{"formula": "SnSeS", "sg": "No. 74", "xc": "HSE06@PBE", "computed band gap [eV]": 0.97, "observed": "SnSeS (alloy, P-3m1): band gap = 1.59 eV (nanostructure, diffuse reflectance)"}
{"formula": "WZ AlAs(10-10) slab", "case": "14.0 Å film", "xc": "PBE", "surface energy [J/m²]": 0.63}
{"formula": "Ga2TeSe", "sg": "No. 164", "case": "two-dimensional structure, 2 layers", "xc": "PET-MAD-S 1.6+D3(BJ) (machine-learned potential)", "cleavage energy [J/m²]": 0.30}
{"formula": "zirconium nitride ZrN", "sg": "No. 194", "case": "(10-10) slab, 8.2 Å film", "xc": "PBE", "work function [eV]": 2.56, "observed": "ZrN (Fm-3m): work function = 3.9 eV"}
{"formula": "Mg4P2Se", "sg": "No. 123", "case": "neutral P-on-Se antisite, 28-atom cell", "xc": "PBE", "density of states within about 0.4 eV of the Fermi level [states/eV per atom]": 0.486}
{"formula": "AlGaNP", "sg": "No. 156", "xc": "HSE06", "computed gap between filled and empty levels [eV]": 0.102}
{"formula": "lithium yttrium aluminum silicide LiYAlSi2", "sg": "No. 44", "case": "(100) slab, 4.0 Å film", "xc": "PBE", "mean distance to the nearest neighbour [Å]": 2.564, "distance between the film's outermost nuclei [Å]": 3.010, "shortest distance between two atoms [Å]": 2.358}
{"formula": "tungsten germanide WGe2", "sg": "No. 139", "case": "(001) slab, 12.3 Å film", "xc": "r2SCAN", "remark": "doubtful: it includes the strain energy of another functional's geometry", "surface energy [J/m²]": 1.67}